Simulation summary

- tetragonal Hf2RuPdBi2 (space group I-42d, #122), (010) face, 4.5 Å thick film: v2-sregTM ionization potential 4.08 eV
- hexagonal Cu2Sn3 (space group P6_3/mmc, #194), (0001) face, 12.6 Å thick film: r2SCAN meta-GGA work function φ 4.31 eV
- 4Ha-niobium diselenide, Sn_Nb (site 1 of 3), site fraction 1/16: rev-vdW-DF2 (remark: doubtful: the cells may differ in a second way, such as a distortion that only some of them made, so their differences needn't come from the stated change) D(E) averaged from about 0.4 eV below to about 0.4 eV above E_F 0.694 states/eV per atom
- tetragonal Fe4Pt5 (space group I4/mmm, #139), neutral V_Pt (next to 6 Fe and 6 Pt), supercell of 27 atoms: DFT (PBEsol) D(E) averaged from about 0.4 eV below to about 0.4 eV above E_F 0.990 states/eV per atom, spin polarization P close to the Fermi level -43.72 %, total magnetization of the cell 39.41 μB, largest local spin magnetic moment μ_spin 3.012 μB
- orthorhombic WCrO4 (space group Cmmm, #65), (010) face, 6.7 Å thick film: HSE03 (remark: not the ground state) largest local spin magnetic moment μ_spin 2.925 μB
- monoclinic VNbO4 (space group C2/m, #12): HSE06 hybrid DFT calculated bandgap energy 2.67 eV
- trigonal Ta2W3Mo4 (space group P-3m1, #164), (11-20) face, 4.5 Å thick film: r2SCAN+SOC (remark: doubtful: it includes the strain energy of another functional's geometry) surface energy 3.11 J m⁻²
- monoclinic potassium dichloroiodate (space group C2/c, #15): HSE06 hybrid DFT atomic volume 40.0 A^3/atom; vs measured: KICl2 (P21/c): volume = 33.47 Å³/atom (diffraction)
- tetragonal Ti2Nb2CN3 (space group P4/mmm, #123), (110) face, 8.6 Å thick film: HSE06 hybrid DFT work function φ 2.99 eV
- monoclinic Hg3Zn2Se5 (space group Cm, #8), neutral Hg_Se (site 4 of 5), 30-atom supercell, elemental reference states: HSE06 hybrid DFT (remark: doubtful: it includes the strain energy of another functional's geometry) formation energy 2.07 eV
- triclinic In2CrMnO6 (space group P1, #1), N_O (site 4 of 6), site fraction 1/18: HISS calculated largest gap near E_F 3.026 eV, calculated energy of the lowest unoccupied state relative to the highest occupied state 3.026 eV, total magnetization of the cell 20 μB, largest local spin magnetic moment μ_spin 3.515 μB
- tetragonal Sc3HfCu2 (space group P4mm, #99), (110) face, 6.7 Å thick film: r2SCAN meta-GGA magnetic moment 0.10 μ_B/atom
- rhombohedral Zr2Nb2Ru (space group R3m, #160): PET-OMAD-S (machine-learned potential) polycrystalline shear modulus in the Voigt-Reuss-Hill approximation 51.10 GPa, VRH-averaged elastic modulus E 137.2 GPa, highest zone-center phonon frequency of the computed cell 204.3 cm⁻¹, excess enthalpy over a mechanical mixture of R-3m Zr4Ru and R-3m Nb4Ru 43.19 meV per atom, ν (Hill average) 0.343, v_L (polycrystal) 4.953 km/s
- tetragonal V2In (space group I4/mmm, #139): HSE06 hybrid DFT (remark: doubtful: it includes the strain energy of another functional's geometry) enthalpy of formation -0.04 eV per atom
- trigonal MgBeZn2Te4 (space group P3m1, #156), neutral V_Te (next to 3 Mg and 1 Zn), 32-atom supercell, elemental reference states: DFT-LDA (remark: doubtful: it includes the strain energy of another functional's geometry) formation energy 3.14 eV
- hexagonal MgV4AlC2 (space group P-6m2, #187), (11-20) face, 7.3 Å thick film: HSE06 hybrid DFT D(E) averaged from about 0.2 eV below to about 0.2 eV above E_F 0.451 states/eV per atom
- monoclinic CsH6AsC2Se2 (space group C2/c, #15), neutral V_Cs, 48-atom supercell, elemental reference states: DFT-LDA (remark: doubtful: it includes the strain energy of another functional's geometry) formation energy 4.08 eV
- rhombohedral Sc4PdNi3 (space group R-3m, #166), (10-10) face, 6.5 Å thick film: r2SCAN meta-GGA work function φ 3.34 eV
- tetragonal Sc4Rh8TlInAl2 (space group I4/mmm, #139): DFT (PBEsol) atomic volume 15.4 A^3/atom
- orthorhombic barium uranate (space group Pbcm, #57), neutral V_O (site 2 of 3), supercell of 24 atoms: DFT (PBEsol) (remark: doubtful) largest local spin magnetic moment μ_spin 0.396 μB
- orthorhombic Ga2SSe2 (space group Imm2, #44), Te_Se, site fraction 1/18: DFT-LDA (remark: doubtful: it includes the strain energy of another functional's geometry) substitution energy E_sub 0.61 eV
- D019 trinickel aluminide, (10-10) face, 8.7 Å thick film: r2SCAN meta-GGA D(E) averaged from about 0.2 eV below to about 0.2 eV above E_F 0.760 states/eV per atom, spin polarization P close to the Fermi level -44.40 %, largest local spin magnetic moment μ_spin 0.545 μB
- orthorhombic silver(II) fluoride (space group Pbcn, #60), (010) face, 10.6 Å thick film: r2SCAN+rVV10+SOC (remark: doubtful: it includes the strain energy of another functional's geometry) surface energy 0.97 J m⁻²
- ZrRuFeSn (space group F-43m), (110) surface, 6.7 Å film: DFT (PBEsol) (remark: doubtful) work function φ 4.32 eV